Computed values

crystal, symmetry, case, functional, remark, result, expt.
Ta2O5, Cmmm, +2.4% biaxial strain in the (010) plane, DFT (r2SCAN), -, mean atomic volume 14 Å3/atom, unstrained Ta2O5 (Pmmm): volume 12.73 Å³/atom (diffraction)
Ni6SbAs, #65, -, DFT (r2SCAN), -, volumetric mass density 9.574 g/cm3; mean distance to the closest neighbouring atom 2.526 Å; a-axis lattice constant 5.167 Å; lattice parameter b 7.066 Å; length of lattice vector c 5.214 Å; mean distance d_avg of the 12 nearest atoms from the As site 2.546 Å, -
BaWO4, I41/amd, -, DFT (r2SCAN), -, calculated energy band gap 5.0 eV, -
GdRu2, #227, -, LDA (VWN), not the ground state, electronic density of states near the Fermi level (within about 0.2 eV) 1.265 states/eV per atom; largest single-site spin moment (m_max) 6.926 μ_B, -
Zr4PtCu, #123, -, r2SCAN-L, -, electronic density of states near the Fermi level (within about 0.4 eV) 0.703 states/eV per atom, -
BaRh3Al2, #191, -, DFT (PBEsol), without LO-TO splitting, top zone-centre optical mode 376 cm-1, -
Be5Se2Te3, #119, -, DFT (PBEsol), -, mean atomic volume 20 Å3/atom, -
Pb2HgZn3Te6, #156, -, hybrid DFT (HSE06), -, mean atomic volume 35 Å3/atom, -
MgHg2O3, Pmm2, -, r2SCAN0, -, "calculated direct gap E_g,dir 1.715 eV", -
KNa2Au3P2, R-3m, +4.5% shear strain between [1-100] and [0001], DFT (PBEsol), -, calculated energy band gap 0.2 eV, -
La2Rh4NiPdB2, #139, "ε = +3% along [001], all other strain components zero", MACE-MPA-0 (machine-learned potential), -, lowest zone-centre optic mode frequency (negative when imaginary) -27.59 cm-1, -
Si2Ge3, #74, -, DFT-LDA, -, E_form 0.0 eV per atom, -
NbVF6, #139, -0.5% uniaxial deformation along [110], DFT-LDA, -, electronic density of states near the Fermi level (within about 0.4 eV) 0.561 states/eV per atom; largest single-site spin moment (m_max) 2.196 μ_B, -
SrPtP2, P2/m, -, hybrid DFT (HSE06), -, E_form -1.0 eV per atom, -
SnSi7, #8, -, M06-2X, -, calculated energy band gap 2.6 eV, -
niobium monoxide (NbO), #221, +0.5% uniaxial deformation along [111], DFT (r2SCAN), without LO-TO splitting, top zone-centre optical mode 492 cm-1, -